- trigonal IrTeBr (P3m1): r2SCAN+D3(BJ) volume 25.6 Å³/atom
- hexagonal SiC (P-6m2), +1% uniaxial strain parallel to [11-20]: rev-vdW-DF2 (remark: without LO-TO splitting) top optical phonon 987 cm-1; vs measured: unstrained SiC (3-layer polytype, F-43m): highest zone-centre phonon 795 cm⁻¹ (Raman)